{"formula": "indium nickel telluride (In2Ni2Te)", "sg": "P-6m2, #187", "xc": "DFT (PBEsol)", "mean atomic volume [Å³/atom]": 20}
{"formula": "full-Heusler YPd2Sn", "case": "at p = 10 GPa", "xc": "r2SCAN meta-GGA", "mean atomic volume [Å³/atom]": 18, "lab value": "YPd2Sn (Fm-3m) at ambient pressure: volume = 18.96 Å³/atom (diffraction)"}
{"formula": "Sr4CdSnP2As2", "sg": "Pm, #6", "xc": "DFT (PBEsol)", "mean atomic volume [Å³/atom]": 29}
{"formula": "La3Cu intermetallic", "sg": "P4/mmm, #123", "xc": "r2SCAN meta-GGA", "mean atomic volume [Å³/atom]": 31}